First-principles data

Compound & Space group & System & Functional & Result & measured \\
\hline
BaLaCr$_2$O$_6$ & Pmn2$_1$, orthorhombic & - & PBE+U & lattice constant a 7.985 Å; lattice constant b 5.566 Å; lattice constant c 5.570 Å & - \\
NbO$_2$ & C2/m, monoclinic & - & WC & density of states within about 0.4 eV of the Fermi level 0.322 states/eV per atom & - \\
PbCdS$_2$ & I4/mcm, tetragonal & at 6 GPa & r2SCAN & volume 20.9 Å³/atom & - \\
Pb$_2$SnTiO$_6$ & Pm, monoclinic & - & PBE & mean electron effective mass 0.60 m_e & - \\
rocksalt PbSe & - & - & LDA & volume 27.5 Å³/atom & volume = 28.45 Å³/atom (120 K, diffraction) \\
Sn$_5$Ge$_7$ & P3, trigonal & +2.4% shear strain between [0001] and [11-20] & PW91 & calculated band gap 0.00 eV & - \\
In$_2$Ga$_2$SeTe$_3$ & Fmm2, orthorhombic & - & PET-OMat-S (machine-learned potential) & volume 30.4 Å³/atom & - \\
Nb$_2$O$_5$ & Pbam, orthorhombic & - & r2SCAN & volume 17.2 Å³/atom & Nb2O5 (C2/c): volume = 11.91 Å³/atom (diffraction) \\